Calculated properties

We ran r²SCAN on AlRhPt2 (P4/mmm) and found that its cell volume per atom is 14.3 Å³/atom. As measured, unstrained Mg3Sb2 (P-3m1) has a volume of 26.18 Å³/atom (diffraction). We ran PBEsol+D3 on magnesium antimonide (P-3m1) (+1% strain applied along the [0001] axis) and found that its cell volume per atom is 25.2 Å³/atom. As measured, unstrained MoO3 (Pnma) has a volume of 12.69 Å³/atom (diffraction). When epsilon-molybdenum(VI) oxide (+4.5% equibiaxial strain in (001)) is calculated with DFT-LDA, the cell volume per atom is 12.2 Å³/atom. When Ti6InSi (P-6m2) is calculated with HSE, the cell volume per atom is 16.6 Å³/atom. When ScN (Fm-3m) is measured, the volume is 11.39 Å³/atom (diffraction). We ran GGA-PBEsol on h-ScN (P63/mmc) and found that its cell volume per atom is 13.1 Å³/atom. When Zn3BeS4 (P-4m2) is calculated with MACE-MPA-0+D3(BJ) (machine-learned potential), the cell volume per atom is 18.0 Å³/atom. We ran DFT-LDA on SnZn2SiN4 (I-4) (-1% equibiaxial strain in (001)) and found that its cell volume per atom is 11.3 Å³/atom. When Ag4SnSb (P4mm) is calculated with HSE, the cell volume per atom is 20.9 Å³/atom. We ran GGA-PBEsol on KClF2 (R-3m) and found that its cell volume per atom is 22.9 Å³/atom. When Hg3Cd2S3Se2 (Imm2) (+2.4% equibiaxial strain in (001)) is calculated with GGA-PBEsol, the cell volume per atom is 26.7 Å³/atom. We ran r²SCAN on Zn2HgMg2S5 (R3m) and found that its cell volume per atom is 22.0 Å³/atom. We ran HSE on Zn4HgSTe4 (R3m) and found that its cell volume per atom is 28.3 Å³/atom.